First-principles data

[PET-OMat-S (machine-learned potential)] Sn3PbS3Se (Pmmm): atomic volume = 26.2 Å3/atom
[PBEsol] Al3NiPt4 (I4/mmm): atomic volume = 13.8 Å3/atom
[HISS] Ge6SiC (No. 160), +0.5% uniaxial deformation along [0001]: atomic volume = 19.4 Å3/atom
[HSE06] Rb2CdO2 (No. 72): atomic volume = 21.5 Å3/atom
[SCAN+rVV10] InBr3 (C2/m): atomic volume = 31.3 Å3/atom; vs measured: volume = 30.33 Å³/atom (diffraction)
[optB88-vdW] GaAlNP (P3m1), -0.75% uniaxial strain along [11-20]: atomic volume = 15.6 Å3/atom
[PBEsol] LaYCo (No. 71), at p = 4 GPa: atomic volume = 22.8 Å3/atom
[HSE06+D3(BJ)] 1T-Gd2CCl2: atomic volume = 21.7 Å3/atom; vs measured: volume = 23.20 Å³/atom (diffraction)
[HSE06] LiLuS2 (P-3m1): atomic volume = 19.8 Å3/atom
[HSE06+D3(BJ)] In3GaTe4 (No. 160): atomic volume = 32.4 Å3/atom
[HSE06] Sn5SSe3Te (R3m), -1.5% uniaxial strain along [0001]: atomic volume = 27.7 Å3/atom
[r²SCAN] Co3NiV2Si6 (No. 42): atomic volume = 12.9 Å3/atom
[r²SCAN] NbMoGe2 (Imm2): atomic volume = 17.0 Å3/atom
[PET-OMAD-S (machine-learned potential)] BaGa (No. 12): atomic volume = 38.8 Å3/atom
[MACE-MPA-0 (machine-learned potential)] Ba2ZnCd3O6 (C2): atomic volume = 16.1 Å3/atom
[GFN1-xTB (tight binding)] Sn2Ge3Si3 (No. 8): atomic volume = 25.1 Å3/atom